First-principles data

Compound, Space group, System, Method, Remark, Result, experiment
Al4 Cu3 Ni1 Ti4, Pm, -0.75% biaxial strain in the (001) plane, PET-OMat-S (machine-learned potential), -, "energy relative to the unstrained cell 1.305 meV/atom; mean in-plane stress, positive in tension -1.960 GPa", -
N5 Ta4 V1, P-6m2, +0.8% biaxial strain in the (0001) plane, SCAN, -, volume 10.4 Å³ per atom, -
Al1 In1 O3, R3m, -, MACE-MPA-0+D3(BJ) (machine-learned potential), without LO-TO splitting, top optical phonon 632 cm⁻¹, -
Al2 Bi1 Ni6 Sb1, Pmm2, -, MACE-MPA-0 (machine-learned potential), -, bulk modulus 125 GPa, -
Cl3 K1 Pb1, Pm-3m, -, SevenNet-l3i5 (machine-learned potential), -, shear modulus (Hill average) 8.48 GPa; Young's modulus (Hill average) 22.40 GPa; elastic constant C11 48.74 GPa; elastic constant C12 7.02 GPa; elastic constant C44 4.16 GPa; Poisson's ratio (Hill average) 0.322, -
skutterudite IrSb3, -, -1.6% uniaxial strain along [111], AM05, -, volume 24.7 Å³ per atom, unstrained IrSb3 (Im-3): volume 24.76 Å³/atom (diffraction)
PtCuNi, F-43m, -, MACE-MPA-0 (machine-learned potential), -, lowest optical phonon at the zone centre (negative if imaginary) 135.1 cm⁻¹, -
SnSi4C5, P3m1, -, GFN1-xTB (tight binding), -, hole mass (harmonic mean over directions) 1.086 m_e, -
K6 Si1 Te1, Pmmm, -, PET-MAD-S 1.6 (machine-learned potential), -, volume 56.2 Å³ per atom, -
Fe1 Mn2 Pt1 Zn4, Pmmm, +2% uniaxial strain along [100], DFT (PBEsol), -, lattice constant a 2.758 Å; lattice constant b 5.346 Å; lattice constant c 7.130 Å; density 9.831 g/cm³; mean distance to the nearest neighbour 2.602 Å; shortest distance from Pt to its first shell of neighbours 2.655 Å, -
Na, Im-3m, -, WC, -, density of states within about 0.2 eV of the Fermi level 0.459 states/eV per atom; mean Fermi velocity 10.68 10⁵ m/s, -
Br1 Co2 P1, P-6m2, -, DFT (PBE), -, volume 14.5 Å³ per atom, -
monoclinic InSe, C2/m, "+2.25% biaxial strain in the (010) plane, other dimensions held", PET-OMAD-S+D3(BJ) (machine-learned potential), -, lowest optical phonon at the zone centre (negative if imaginary) 43.86 cm⁻¹, -
Fe1 Ge1 Sc1, P-62m, +1% biaxial strain in the (10-10) plane, MS2, -, density of states within about 0.2 eV of the Fermi level 0.640 states/eV per atom; spin polarisation near the Fermi level -24.62 %; largest spin moment on one atom 2.375 μB, "Fe1 Ge1 Sc1 (P-62m): ordered moment 0.53 μB (for Fe, at 4 K, by neutron diffraction, on a single crystal)"
K1 Na1 Nb2 O6, R3m, -, DFT (PBEsol), -, mean electron mass 0.65 electron masses, -
LaBrCl2, Pm, +1.5% uniaxial strain along [100], DFT (PBEsol), -, longest distance from La to its first shell of neighbours 3.110 Å; mean transverse strain -0.375 %, -